Calculated properties

formula; space group; lab value; method; cell volume per atom [Å3/atom]
CdCl2-type MnCl2; -; -; PBEsol; 23.6
Ca3Al2Si3O12; Ia-3d; volume 10.40 Å³/atom (273 K, diffraction); rev-vdW-DF2; 10.5
Ba2SmInSe5; Cmc2_1, orthorhombic; volume 29.67 Å³/atom (153 K, diffraction); revTPSS; 30.3
NiTa2O6; P42/mnm; volume 11.33 Å³/atom (diffraction); revTPSS; 11.4
Cs2Ag2TiS4; P4_2/mcm, tetragonal; volume 27.35 Å³/atom (153 K, diffraction); LAK; 29.4
NaInO2; R-3m, rhombohedral; -; MS2; 12.3
alpha-Sr3(PO4)2; -; volume 12.69 Å³/atom (diffraction); LDA; 12.1
Ti2InC; P6_3/mmc, hexagonal; -; HSEsol; 14.5
MoOCl2; C2/m, monoclinic; -; HSEsol; 20.2
PrAs; Fm-3m; volume 26.96 Å³/atom (diffraction); HSEsol; 27.3
LaIn3; Pm-3m, cubic; -; vdW-DF2; 30.9
KAg2SbS3; P-1, triclinic; volume 24.70 Å³/atom (293 K, diffraction); rev-vdW-DF2; 24.5
MnSn2; I4/mcm, tetragonal; volume 20.13 Å³/atom (diffraction); PBEsol; 18.8
Fe3Al; Fm-3m, cubic; -; MS2; 11.2
Cu2NiSn; Fm-3m, cubic; volume 13.26 Å³/atom (diffraction); revPBE+D3; 13.1
bcc Ta; -; volume 18.06 Å³/atom (diffraction); HSEsol; 17.6
YNiC2; Amm2; -; HSE06+D3; 11.6
σ-Ta2Al; P4_2/mnm, tetragonal; -; rVV10; 17.4
YCu2; Imma; volume 18.07 Å³/atom (diffraction); PBEsol; 17.1
Pd2Al; Pnma, orthorhombic; -; AM05; 14.1
Ba5In4Te4S7; Imm2; volume 31.43 Å³/atom (293 K, diffraction); HSE06; 32.2
La3Ni; Pnma, orthorhombic; -; PBE; 30.4
hemimorphite (Zn4Si2O7(OH)2·H2O); -; volume 11.48 Å³/atom (diffraction); revPBE; 12.3
cubic BaSnO3; -; volume 13.87 Å³/atom (diffraction); B3LYP; 14.5